Simulation summary

Ga3AlAs4 [R3m] was studied in PET-OMat-S (machine-learned potential), where its volume equals 23.7 Å³/atom. Within mBJ, Mg₃Te₄Zn [Cmmm] (+3% axial strain in the [001] direction) is found to have a theoretical smallest direct gap of 0.772 eV. Within PET-OMat-S (machine-learned potential), LaP₂Pd₂ [I4/mmm] (under biaxial strain of +3.6% in the (001) plane) is found to have a volume of 18.4 Å³/atom. Li₂MgMnPd₄ [R-3m] (under biaxial strain of -3.6% in the (0001) plane) was studied in DFT (PBEsol), where its strain normal to the (0001) plane equals 2.901 %. Within optB88-vdW, CGeSi₂ [P-4m2] is found to have a formation energy of 0.26 eV/atom. Within PET-OMat-S (machine-learned potential), IrSi₄Ti₃ [Pm] is found to have a lowest optical phonon at the zone centre (negative if imaginary) of 104.5 cm⁻¹. C₃PbSi₂ [P3m1] (at 3 gigapascals) was studied in DFT (PBEsol), where its lattice constant a equals 3.265 Å, its lattice constant c equals 8.125 Å, its density equals 6.629 g/cm³, its mean distance to the nearest neighbour equals 1.919 Å, its shortest distance from C to its first shell of neighbours equals 1.826 Å and its longest distance from C to its first shell of neighbours equals 1.977 Å. CsI₃Pb [P4/mbm] (lattice fixed to that of CsSnI₃) was studied in r2SCAN meta-GGA, where its mean distance to the nearest neighbour equals 3.314 Å and its mean distance from the Pb site to its 6 nearest neighbours equals 3.169 Å. Within r2SCAN meta-GGA, marcasite-type FeSe2 [Pnnm] is found to have a lowest optical phonon at the zone centre (negative if imaginary) of 152.3 cm⁻¹. Within DFT (PBE), As₂BaCoFe [I-4m2] ((100)-plane biaxial strain: +2.4%, cell clamped out of plane) is found to have a mean distance to the nearest neighbour of 2.561 Å, a shortest distance from As to its first shell of neighbours of 2.332 Å and a longest distance from As to its first shell of neighbours of 2.355 Å. In the lab, InP (F-43m) shows a = 5.869 Å (zincblende, table headed low temperature) and a density of 4.78 g/cm³ (single crystal, 298 K). Within r2SCAN meta-GGA, zinc-blende InP [F-43m] is found to have a lattice constant a of 5.905 Å, a density of 4.703 g/cm³ and a mean distance to the nearest neighbour of 2.557 Å. SnSi2Ge3 [P3m1] (+3% biaxial strain in the (0001) plane) was studied in r²SCAN+rVV10, where its density of states within about 0.2 eV of the Fermi level equals 0.030 states/eV per atom. Within DFT (PBE), Cd₈CsY [C2/m] is found to have a density of 5.641 g/cm³, a mean distance to the nearest neighbour of 3.028 Å, a lattice constant a of 14.37 Å, a lattice constant b of 4.971 Å, a lattice constant c of 9.481 Å and a β of the conventional cell of 103.0 °. B₂GaN₄Sc [Cm] was studied in DFT (PBEsol), where its static dielectric constant equals 17.5. Within GFN1-xTB (tight binding), MoSe₈W₃ [P-6m2] (remark: doubtful) is found to have an electron effective mass of 0.93 m_e. Measurements on Ca2N2Zn (I4/mmm) find a volume of 16.26 Å³/atom (diffraction). Within optB88-vdW, Ca₂N₂Zn [I4/mmm] is found to have a volume of 16.0 Å³/atom. Within DFT (PBEsol), Co₃Fe₄Ni [Pmm2] (under biaxial strain of +1% in the (010) plane) (remark: doubtful) is found to have an energy relative to the unstrained cell of 2.735 meV/atom. Within PET-OMat-S (machine-learned potential), Fe₂LaSi₂ [I4/mmm] is found to have a formation energy of -0.61 eV/atom. Within PBE+D3(BJ), MoS₂Se₂Ti [P3m1] is found to have a density of 5.340 g/cm³, a mean distance to the nearest neighbour of 2.452 Å, a lattice constant a of 3.286 Å, a lattice constant c of 12.17 Å and a mean distance from the Ti site to its 6 nearest neighbours of 2.472 Å. Within DFT (PBEsol), CuNi [P-6m2] (under biaxial strain of -1% in the (0001) plane) (remark: doubtful) is found to have a density of states within about 0.2 eV of the Fermi level of 1.231 states/eV per atom, an energy relative to the unstrained cell of 3.018 meV/atom and a mean in-plane stress, positive in tension of -4.303 GPa. A sheet of GaTe was studied in DFT (PBE), where its theoretical band gap equals 1.41 eV. Cl₆CsKTe [F-43m] (under biaxial strain of +3% in the (111) plane) was studied in vdW-DF-C09, where its hole mass (harmonic mean over directions) equals 1.744 m_e, its energy relative to the unstrained cell equals 6.382 meV/atom and its mean in-plane stress, positive in tension equals 1.120 GPa. Al₂GaIn₃N₆ [P3m1] was studied in optB88-vdW, where its theoretical smallest direct gap equals 0.398 eV. Hg3STe2 [P3m1] (+0.75% uniaxial strain along [0001]) was studied in Stillinger-Weber (force field), where its energy relative to the unstrained cell equals 0.286 meV/atom and its uniaxial stress, positive in tension equals 0.400 GPa.